Simulation summary

We ran LAK on CsCl-type HfRu and found that its mean atomic volume is 17 Å³ per atom. Measurements on HfRu (Pm-3m) find a volume of 16.90 Å³/atom (diffraction). When orthorhombic VTaN2 (Amm2) ((001) in-plane biaxial strain of +0.8%) is calculated with r²SCAN, the longest N–X distance (X = first-shell neighbor) is 2.214 Å and the (001) out-of-plane strain is -0.436 %. When rhombohedral Mg6As3Bi (R-3m) is calculated with PBEsol, the unit cell dimension a is 9.150 Å, the lattice parameter c is 10.29 Å, the mass per unit volume is 3.869 g/cc, the average nearest-neighbour interatomic distance is 2.680 Å, the shortest Bi–X distance (X in the first shell) is 2.914 Å and the longest Bi–X distance (X = first-shell neighbor) is 2.914 Å. We ran PBE on YGa2N3 (P3m1) (remark: doubtful: the cell is unstable against strain in DFT) and found that its elastic tensor component C11 is 217.4 GPa, its elastic tensor component C12 is 84.70 GPa, its elastic tensor component C13 is 74.88 GPa, its elastic tensor component C33 is 293.9 GPa and its elastic tensor component C44 is -11.01 GPa. When aluminum nitride ((10-10) in-plane biaxial strain of +0.8%) is calculated with PBEsol, the mean atomic volume is 11 Å³ per atom. Experiment gives unstrained AlN (P63mc) a volume of 10.43 Å³/atom (diffraction). We ran PBEsol on hexagonal hafnium nitride (P6_3/mmc) and found that its mass per unit volume is 13.51 g/cc, its average nearest-neighbour interatomic distance is 2.283 Å, its unit cell dimension a is 3.120 Å, its lattice parameter c is 5.613 Å and its mean distance d_avg of the 6 nearest atoms from the Hf site is 2.283 Å. Experimentally, HfN (Fm-3m) has a density of 13.7 g/cm³. We ran SevenNet-l3i5 (machine-learned potential) on cubic HgWRb2F6 (Fm-3m) and found that its elastic tensor component C11 is 31.28 GPa, its elastic tensor component C12 is 7.12 GPa and its elastic tensor component C44 is -5.79 GPa. We ran PBE on CaHfFe4 (P-6m2) (no spin) (remark: doubtful) and found that its mean atomic volume is 14 Å³ per atom. We ran optB88-vdW on Cu2NiBi (Fm-3m) and found that its heat of formation is 0.3 eV atom⁻¹. We ran PBEsol on orthorhombic NiRuGe2 (Pmc2_1) and found that its heat of formation is -0.3 eV atom⁻¹. We ran PBE on orthorhombic Sn2Au3Ni3 (Pmm2) and found that its average DOS within approximately ±0.2 eV of the Fermi level is 0.616 states/eV per atom. We ran r²SCAN on GaAlInP3 (Cm) and found that its mean atomic volume is 22 Å³ per atom. We ran r²SCAN on WIr3O8 (R-3) and found that its average DOS within approximately ±0.4 eV of the Fermi level is 0.284 states/eV per atom. When Cd3HgSe4 (P-43m) is calculated with LDA (remark: without LO-TO splitting), the highest optical phonon frequency at Γ is 192 cm^-1. When monoclinic GeSi2 (Cm) (external pressure of 6 GPa) is calculated with Tersoff (force field), the mean atomic volume is 20 Å³ per atom. We ran LDA on tetragonal H4ScNF4 (I4/mcm) (remark: doubtful) and found that its orientationally averaged effective hole mass (harmonic average) is 1.485 mₑ. When chalcopyrite CuGaSe2 (I-42d) (+3% biaxial strain in the (001) plane) is calculated with WC (remark: without LO-TO splitting), the highest optical phonon frequency at Γ is 241 cm^-1. Experimentally, unstrained CuGaSe2 (chalcopyrite, I-42d) has a highest zone-centre phonon of 273 cm⁻¹ (single crystal, E mode, Raman). We ran PET-OMat-S (machine-learned potential) on orthorhombic ZnCd2S3 (Imm2) (external pressure of 3 GPa) and found that its mean atomic volume is 23 Å³ per atom. When tetragonal CuRu (P4/mmm) is calculated with PBE, the mean atomic volume is 13 Å³ per atom. When CoNi2CuAl4 (Pmmm) (+1.5% uniaxial strain along [001]) is calculated with PET-OMat-S (machine-learned potential), the mean atomic volume is 12 Å³ per atom. We ran rev-vdW-DF2 on Sn4PtTe10 (P-3m1) (at 8 GPa) and found that its relative volume change is -10.89 %. We ran HSE06 on trigonal Au6Cs4S5 (P31m) ((0001) in-plane biaxial strain of +4.5%) and found that its computed min. direct gap is 3.182 eV. When cubic Si3As4 (I-43d) is calculated with PET-OMat-S (machine-learned potential), the mean atomic volume is 22 Å³ per atom. We ran PBEsol on Sc2PtCdZn2 (Amm2) (+1.2% shear strain between [100] and [010]) and found that its average DOS within approximately ±0.4 eV of the Fermi level is 0.746 states/eV per atom, its E_strain is 0.368 meV per atom and its stress in shear is 0.599 GPa. When monoclinic ordered GeS0.25Se0.75 (Pm) is calculated with rev-vdW-DF2, the unit cell dimension a is 4.371 Å, the b-axis length is 3.840 Å, the lattice parameter c is 10.88 Å, the mass per unit volume is 5.087 g/cc, the average nearest-neighbour interatomic distance is 2.543 Å and the angle β between the conventional lattice vectors a and c is 90.36 °. We ran PBEsol+D3(BJ)-ATM on calcite-type cadmium carbonate and found that its mean atomic volume is 11 Å³ per atom. In experiments on CdCO3 (R-3c), the volume is 11.39 Å³/atom (diffraction). When cubic calcium ruthenium trioxide (Pm-3m) (external pressure of 2.5 GPa) is calculated with BLYP, the average DOS within approximately ±0.2 eV of the Fermi level is 0.473 states/eV per atom, the spin polarisation near the Fermi level is -3.90 % and the largest local magnetic moment (spin contribution) is 1.227 μB. We ran PBE on orthorhombic Zr2Hf2CN3 (Imm2) ((010) in-plane biaxial strain of +2%) and found that its average DOS within approximately ±0.2 eV of the Fermi level is 0.271 states/eV per atom. We ran r²SCAN on monoclinic Al2GaScN4 (Pm) (remark: without LO-TO splitting) and found that its highest optical phonon frequency at Γ is 733 cm^-1. We ran PBEsol on hexagonal ordered Cd0.8Hg0.2Se (P6_3mc) and found that its relative energy taking the P3m1 atomic ordering with 20% unlike-species pairs as zero is 0.080 meV per atom. When aluminum antimonide (lattice fixed to that of GaSb) is calculated with revPBE+D3(BJ), the orientationally averaged effective hole mass (harmonic average) is 0.175 mₑ. When unstrained AlSb (F-43m) is measured, the hole mass is 0.4 m_e. When a sheet of W2Mo2STe7 (+2.25% biaxial strain in its plane) is calculated with LDA, the average DOS within approximately ±0.2 eV of the Fermi level is 0.308 states/eV per atom.